Computed values

| Crystal | Space group | System | experimental value | Functional | LDA equilibrium volume [Å³ per atom] | LDA formation energy [eV atom⁻¹] |
|---|---|---|---|---|---|---|
| BaCuBi | P6<sub>3</sub>/mmc, No. 194 | compare: mixture | volume = 30.43 Å³/atom (diffraction) | LDA | 28.58 | -0.568 |